optB88-vdW predicts that HfPdAl in #216 has a volume of 19.8 A^3/atom.

LAK predicts that purple plague (AuAl2) in #225 (under uniaxial strain of +1% in the [111] direction) has a volume of 18.4 A^3/atom. Measurements on unstrained AuAl2 (Fm-3m) find a volume of 18.00 Å³/atom (diffraction).

PET-OMat-S (machine-learned potential) gives CoAgAl2 in #123 (ε_biax = -1% in the (001) plane) a volume of 14.0 A^3/atom.

rigid-ion Morse (force field) predicts that Ba2TiSi2O8 in P4bm has a volume of 14.7 A^3/atom. In the lab, it shows a volume of 14.55 Å³/atom (diffraction).

GGA-PBE predicts that CaGa2C2 in #10 has a volume of 15.0 A^3/atom.

PBE+D3(BJ) predicts that TiSnSe4 in #156 (under uniaxial strain of +0.75% in the [0001] direction) has a volume of 23.7 A^3/atom.

r2SCAN+D3(BJ) predicts that zinc-blende CdS in F-43m (-1% biaxial strain in the (001) plane) has a volume of 24.8 A^3/atom. As measured, unstrained CdS (F-43m) has a volume of 24.81 Å³/atom (diffraction).

GGA-PBE predicts that BiSbO4 in #115 has a volume of 13.3 A^3/atom. In the lab, BiSbO4 (C2/c) shows a volume of 12.86 Å³/atom (293 K, diffraction).

GGA-PBE gives Na2Nb2O3Te3 in #160 a volume of 21.5 A^3/atom.

GGA-PBEsol predicts that L10 FePd has a volume of 13.2 A^3/atom.

r²SCAN predicts that CaZnAsF in #187 (at 6 gigapascals) has a volume of 22.4 A^3/atom.

r²SCAN gives SnSi5 in #11 (ε_biax = +2% in the (001) plane) a volume of 22.9 A^3/atom.

r²SCAN predicts that TaSiAs in #129 (ε_biax = +0.5% in the (001) plane) has a volume of 16.2 A^3/atom. Measurements on unstrained TaSiAs (P4/nmm) find a volume of 16.03 Å³/atom (diffraction).

GGA-PBEsol predicts that HfRhGe in #189 (at 8 gigapascals) has a volume of 15.4 A^3/atom.

GFN1-xTB (tight binding) predicts that wurtzite GaP (ε_biax = -1% in the (10-10) plane) has a volume of 22.2 A^3/atom. Experiment gives unstrained GaP (F-43m) a volume of 20.24 Å³/atom (diffraction).

CHGNet 0.3.0 (machine-learned potential) gives La2Ti2O7 pyrochlore a volume of 13.1 A^3/atom. In the lab, La2Ti2O7 (P21) shows a volume of 12.65 Å³/atom (diffraction).

rev-vdW-DF2 predicts that WSnTe4 in #31 has a volume of 29.5 A^3/atom.

GGA-PBE gives Ta2W2GeSi7 in Imm2 a volume of 14.4 A^3/atom.

GGA-PBE predicts that NiAu3Pb2 in Pmna has a volume of 20.6 A^3/atom.

WC gives Pt2WGa in #225 a volume of 15.4 A^3/atom.

rev-vdW-DF2 predicts that ZrReS2Te2 in #187 (at 0.5 gigapascals) has a volume of 22.4 A^3/atom.

GGA-PBE gives HfSe2 in #122 a volume of 35.6 A^3/atom.

CHGNet 0.3.0 (machine-learned potential) predicts that In2Ga2PSbAs2 in #5 (at 2 gigapascals) has a volume of 25.9 A^3/atom.

optB88-vdW gives MoW3 in #225 (ε_biax = +2% in the (001) plane) a volume of 16.4 A^3/atom.

MACE-MPA-0 (machine-learned potential) gives Ba2ScNbO6 in #25 a volume of 14.7 A^3/atom.

GGA-PBEsol predicts that Zn4SeTe3 in #115 has a volume of 26.5 A^3/atom.

PBE+U predicts that NiWO3F2 in #63 has a volume of 13.2 A^3/atom.

r²SCAN predicts that Ga2AsSb in #25 has a volume of 25.7 A^3/atom.

PET-OMat-S (machine-learned potential) predicts that TiPtNi2Si4 in #6 (under uniaxial strain of +1.5% in the [001] direction) (remark: doubtful: it relaxed to a cell whose proportions differ from the given one's by over 8%) has a volume of 13.9 A^3/atom.

PBE+D3(BJ) gives brucite-type H2CdO2 a volume of 10.0 A^3/atom. In experiments on H2CdO2 (Cm), the volume is 9.85 Å³/atom (diffraction).

rev-vdW-DF2 predicts that PbSi5C5Sn in #156 (ε_biax = -0.8% in the (0001) plane) has a volume of 13.5 A^3/atom.

rev-vdW-DF2 gives InPbS in #166 a volume of 29.1 A^3/atom.